formula & space group & system & functional & result & experimental value \\
\hline
PtIn2 & Fm-3m & Mg substituting for In, 12.5% Mg & PBEsol & a-axis length 6.344 Å; average bond length at the dopant site (4 nearest neighbors) 2.749 Å; relative change in volume per atom -0.747 % & - \\
zinc-blende gallium arsenide & F$\bar{4}$3m & substitutional Ge on the Ga site (GeGa), dopant: Ge, 3.7% & r²SCAN & a-axis length 5.684 Å; average bond length at the dopant site (4 nearest neighbors) 2.492 Å; relative change in volume per atom 0.796 % & - \\
Si$_{2}$GeN$_{4}$ & P2$_{1}$/m & substitutional C on the N site (CN) (site 2 of 4), substitution level 1/16 & PBEsol & a-axis length 7.787 Å; unit cell dimension b 2.984 Å; cell length c 7.806 Å; average bond length at the dopant site (3 nearest neighbors) 1.815 Å; relative change in volume per atom 1.327 % & - \\
L12 TiNi$_{3}$ & Pm$\bar{3}$m & - & r²SCAN & a-axis length 3.574 Å; theoretical density 8.145 g/cm3; average distance from each atom to its closest neighbor 2.527 Å; shortest interatomic contact 2.527 Å & - \\
L12-ordered AgAu$_{3}$ & - & substitutional Cu on the Ag site (CuAg), substitution level 1/8 & PBEsol & a-axis length 4.062 Å; average bond length at the dopant site (12 nearest neighbors) 2.834 Å; relative change in volume per atom -0.846 % & - \\
SnGe3 & P3m1 & Sb substituting for Sn, 11.1% Sb & r²SCAN & a-axis length 4.168 Å; cell length c 6.889 Å; average bond length at the dopant site (4 nearest neighbors) 2.653 Å; relative change in volume per atom 0.367 % & - \\
GeSb$_{2}$SeTe$_{3}$ & - & atomically thin sheet & PBEsol & a-axis length 4.131 Å; average distance from each atom to its closest neighbor 2.914 Å; thickness d from the bottommost to the topmost atom 10.64 Å; average distance d$_{avg}$ from Se to the 6 nearest atoms 2.983 Å & - \\
Hf$_{2}$TiCN$_{2}$ & P$\bar{3}$m1 & substitutional Zr on the Ti site (ZrTi), substitution level 1/4 & PBE & a-axis length 3.203 Å; cell length c 7.791 Å; average bond length at the dopant site (6 nearest neighbors) 2.254 Å; relative change in volume per atom 1.994 % & - \\
hexagonal rhenium diboride & P6$_{3}$/mmc & - & r²SCAN & a-axis length 2.905 Å; cell length c 7.480 Å & a = 2.9, c = 7.478 Å (hexagonal, powder) \\
MgAg$_{2}$Al intermetallic & Fm$\bar{3}$m & substitutional Au on the Ag site (AuAg), substitution level 1/16 & PBE & a-axis length 6.519 Å; average bond length at the dopant site (8 nearest neighbors) 2.797 Å; relative change in volume per atom -0.038 % & - \\
hexagonal sodium phosphide & - & - & r²SCAN & a-axis length 4.921 Å; cell length c 8.767 Å & a = 4.99 Å (Na3As type) \\
Fe$_{3}$PdPt$_{3}$Ni$_{5}$ intermetallic & Pmmm & substitutional Cu on the Ni site (CuNi) (site 1 of 3), dopant: Cu, 10% & PBEsol & a-axis length 3.686 Å; unit cell dimension b 3.726 Å; cell length c 10.80 Å; average bond length at the dopant site (12 nearest neighbors) 2.559 Å; relative change in volume per atom 0.384 % & - \\
Heusler MnNi2Sb & Fm-3m & - & PBEsol & a-axis length 5.969 Å; theoretical density 9.185 g/cm3; average distance from each atom to its closest neighbor 2.585 Å; shortest interatomic contact 2.585 Å & a = 6.004 Å (L21, 298 K) \\
lithium silver germanide (Li$_{2}$AgGe) & R$\bar{3}$m & - & PBE & a-axis length 4.480 Å; cell length c 43.09 Å; theoretical density 5.171 g/cm3; average distance from each atom to its closest neighbor 2.645 Å; shortest interatomic contact 2.568 Å & a = 4.442, c = 42.71 Å (150 K, diffraction) \\
CoPtGeSi & Pmn2$_{1}$ & - & r²SCAN & a-axis length 3.493 Å; unit cell dimension b 5.334 Å; cell length c 6.012 Å; theoretical density 10.52 g/cm3; average distance from each atom to its closest neighbor 2.348 Å; shortest interatomic contact 2.327 Å & - \\
WMoRu$_{6}$ intermetallic & P$\bar{6}$m2 & substitutional Ag on the Ru site (AgRu) (site 1 of 2), dopant: Ag, 16.7% & r²SCAN & a-axis length 5.517 Å; cell length c 4.379 Å; average bond length at the dopant site (12 nearest neighbors) 2.742 Å; relative change in volume per atom 2.210 % & - \\
GeSi$_{4}$ & R$\bar{3}$m & - & PBE & a-axis length 3.911 Å; cell length c 47.85 Å & - \\
Ba$_{2}$InBi intermetallic & Amm2 & - & PBE & a-axis length 4.893 Å; unit cell dimension b 5.321 Å; cell length c 12.98 Å; theoretical density 5.880 g/cm3; average distance from each atom to its closest neighbor 3.431 Å; shortest interatomic contact 3.175 Å & - \\
HgTeWO$_{6}$ & P$\bar{4}$2$_{1}$m & - & PBE & a-axis length 5.360 Å; cell length c 9.546 Å; theoretical density 7.364 g/cm3; average distance from each atom to its closest neighbor 1.903 Å; shortest interatomic contact 1.751 Å & - \\
Pt$_{2}$GeSi & Pmc2$_{1}$ & - & PBE & a-axis length 3.689 Å; unit cell dimension b 6.097 Å; cell length c 5.745 Å; theoretical density 12.62 g/cm3; average distance from each atom to its closest neighbor 2.451 Å; shortest interatomic contact 2.406 Å & - \\
W$_{2}$Mo$_{2}$SeTe$_{7}$ & Pm & substitutional Sb on the Te site (SbTe) (site 5 of 7), substitution level 1/14 & r²SCAN+D3(BJ) & a-axis length 6.243 Å; unit cell dimension b 3.464 Å; cell length c 13.77 Å; average bond length at the dopant site (3 nearest neighbors) 2.736 Å; relative change in volume per atom -2.057 % & - \\
GaAl4As3Sb2 & Cm & In substituting for Al (next to 3 As and 1 Sb), 1 in 12 & r²SCAN & a-axis length 7.227 Å; unit cell dimension b 20.83 Å; cell length c 4.171 Å; average bond length at the dopant site (4 nearest neighbors) 2.678 Å; relative change in volume per atom 1.348 % & - \\
Cu$_{15}$Al$_{4}$ intermetallic & P4/mmm & substitutional Li on the Cu site (LiCu) (site 5 of 6), dopant: Li, 6.67% & r²SCAN & a-axis length 3.616 Å; cell length c 17.98 Å; average bond length at the dopant site (12 nearest neighbors) 2.599 Å; relative change in volume per atom 0.567 % & - \\
Cd$_{2}$SSe & R3m & - & PBEsol & a-axis length 4.212 Å; cell length c 20.67 Å & - \\
Al3P2As & I-4m2 & Ti substituting for Al (next to 4 P), 1 in 15 & LDA & a-axis length 3.902 Å; cell length c 16.49 Å; average bond length at the dopant site (4 nearest neighbors) 2.401 Å; relative change in volume per atom 0.501 % & - \\
HfSi$_{5}$N$_{8}$ & Pm & substitutional Bi on the Si site (BiSi) (site 5 of 5), substitution level 1/15 & PBE & a-axis length 8.031 Å; unit cell dimension b 3.063 Å; cell length c 7.864 Å; average bond length at the dopant site (4 nearest neighbors) 2.153 Å; relative change in volume per atom 3.495 % & - \\
yttrium fluoride & Pnma & substitutional Ti on the Y site (TiY), dopant: Ti, 25% & PBE & a-axis length 6.016 Å; unit cell dimension b 6.815 Å; cell length c 4.780 Å; average bond length at the dopant site (8 nearest neighbors) 2.149 Å; relative change in volume per atom -5.168 % & - \\
8H-zinc sulfide & - & - & PBEsol & a-axis length 3.786 Å; cell length c 24.76 Å & a = 3.82, c = 24.96 Å (8H) \\
chalcopyrite LiInTe2 & I-42d & - & r²SCAN & a-axis length 6.489 Å; cell length c 12.66 Å & a = 6.398, c = 12.46 Å (chalcopyrite) \\
gadolinium oxyselenide & P$\bar{3}$m1 & substitutional F on the O site (FO), dopant: F, 16.7% & PBEsol & a-axis length 3.885 Å; cell length c 6.802 Å; average bond length at the dopant site (4 nearest neighbors) 2.414 Å; relative change in volume per atom 1.558 % & - \\
cubic strontium disilicide & - & substitutional Pb on the Si site (PbSi), substitution level 1/16 & r²SCAN & a-axis length 6.623 Å; average bond length at the dopant site (3 nearest neighbors) 2.698 Å; relative change in volume per atom 3.673 % & - \\
Sn$_{2}$GeSiO$_{8}$ & P2 & - & PBEsol & a-axis length 4.518 Å; unit cell dimension b 5.458 Å; cell length c 4.921 Å & - \\